Sr3ZrO5 [I4/mcm, tetragonal] / HSE / calculated E_g 4.12 eV
AgCu2AsS4 [I-42m, tetragonal] / DD-r2SCANH with spin-orbit coupling / calculated E_g 0.90 eV
Bi5TiNbWO15 [C2, monoclinic] / HSE / calculated E_g 3.11 eV
AgCuSe2 [P2_1/c, monoclinic] / HSE / calculated E_g 0.84 eV
BaGaAlSe4 [P4/nbm, tetragonal] / r2SCAN+rVV10 / calculated E_g 2.70 eV
La3ZrPd12 [P4/mmm, tetragonal] / r²SCAN / calculated E_g 0.00 eV
Tl2GeSe3 [P-1, triclinic] / DD-r2SCANH with spin-orbit coupling / calculated E_g 1.93 eV; vs experimental value: band gap = 1.7 eV (triclinic)
Cr2NbO6 [P4_2/mnm, tetragonal] / r²SCAN / calculated E_g 0.00 eV
AgAlSnS4 [I-4, tetragonal] / r2SCANh / calculated E_g 2.75 eV
TbSnO3Cl [C2/m, monoclinic] / r²SCAN (remark: 4f levels left out) / calculated E_g 4.00 eV
low-temperature Ag7PS6 argyrodite / DD-r2SCANH with spin-orbit coupling / calculated E_g 2.15 eV
GeSbTe3 [R3m, rhombohedral] / r2SCAN+rVV10 / calculated E_g 0.00 eV
Au3SnBi2 [Cmcm, orthorhombic] / r2SCAN+rVV10 / calculated E_g 0.00 eV
B3 BeSe / HSE / calculated E_g 3.50 eV; vs experimental value: band gap = 4.0 eV
Ru2NbGe [I4/mmm, tetragonal] / r²SCAN / calculated E_g 0.00 eV
K2HgSnSe4 [I-42m, tetragonal] / HSE / calculated E_g 2.44 eV; vs experimental value: K2HgSnSe4 (tetragonal): band gap = 2.01 eV
RuAsTe [P2_1/c, monoclinic] / DD-r2SCANH with spin-orbit coupling / calculated E_g 1.33 eV
Ag3CuCl4 [Pmn2_1, orthorhombic] / an optimally tuned hybrid with spin-orbit coupling / calculated E_g 2.97 eV
Mg7HgZn16S24 [Pm, monoclinic] / r2SCANh / calculated E_g 3.47 eV
BiSb2Te3 [P-3m1, trigonal] / r²SCAN / calculated E_g 0.00 eV
Li8CrO6 [P63cm] / HSE / calculated E_g 4.06 eV
ScP3O9 [Cc, monoclinic] / HSE / calculated E_g 7.34 eV
CaIn2O4 [P-6] / HSE / calculated E_g 3.40 eV; vs experimental value: CaIn2O4 (orthorhombic, Pnma): band gap = 3.88 eV (powder, diffuse reflectance)
PrZrO2N [P2_1/c, monoclinic] / HSE (remark: 4f levels left out) / calculated E_g 3.18 eV
Ba15PbZr4Ti12O48 [Cm, monoclinic], spin-unpolarized / HSE / calculated E_g 4.14 eV
GaSe2 [P-1, triclinic] / HSE06+D3 / calculated E_g 1.32 eV
SrP2 [P2_1/c, monoclinic] / HSE / calculated E_g 1.44 eV; vs experimental value: band gap = 1.3 eV (UV-vis spectroscopy)
ScSbS3 [Pnma] / r2SCAN+rVV10 / calculated E_g 1.64 eV
TmSb15Br48 [Cm] / HSE06+D3 (remark: 4f levels left out) / calculated E_g 3.53 eV
Bi2Al4O9 [Pbam] / HSE / calculated E_g 4.07 eV
SiS2 [P2_1/c, monoclinic] / HSE / calculated E_g 4.08 eV
MgInGaS4 [I-4, tetragonal] / HSE / calculated E_g 3.35 eV